r2SCAN+rVV10 predicts that NaSn2Se3 (C2/m) has an average volume per atom of 25.2 Å³/atom.
r2SCAN predicts that Li2SnTeO6 (P-31c) has an average volume per atom of 12.0 Å³/atom. In experiments on Li2SnTeO6 (Pnn2), the volume is 10.89 Å³/atom (diffraction).
r2SCAN+rVV10 predicts that RbSn3Te4 (Cmmm) has an average volume per atom of 33.7 Å³/atom.
r2SCAN+rVV10 gives NaGa(SeO4)2 (C2/m) an average volume per atom of 12.6 Å³/atom.
r2SCAN+D4 gives bismuth disulfide (C2/m) an average volume per atom of 24.2 Å³/atom.
r2SCAN predicts that InGaAl2O6 (Pna21) has an average volume per atom of 10.3 Å³/atom.
PBEsol gives TiCrC2 (R-3m) an average volume per atom of 8.9 Å³/atom.
r2SCAN gives BaAg2CuV2O8 (P-1) an average volume per atom of 13.7 Å³/atom.
HSE06 predicts that Sc2In4O9 (P-3c1) has an average volume per atom of 12.3 Å³/atom.
r2SCAN+rVV10 predicts that V4Zn5 (I4/mmm) has an average volume per atom of 13.6 Å³/atom. As measured, V4Zn5 (I4/mmm) has a volume of 14.22 Å³/atom (diffraction).
r2SCAN predicts that Y5Au2Si2 (Cmce) has an average volume per atom of 24.2 Å³/atom.
r2SCAN predicts that ScAgIn (P-62m) has an average volume per atom of 21.3 Å³/atom.
r2SCAN+rVV10 gives Cu3SiSe4 (I-42m) an average volume per atom of 20.2 Å³/atom.
PBEsol predicts that LaRuSi3 (I4mm) has an average volume per atom of 17.7 Å³/atom.
r2SCAN gives Nb3P (I-4) an average volume per atom of 16.5 Å³/atom.
r2SCAN gives CoSi35C36 (P3m1) an average volume per atom of 10.3 Å³/atom.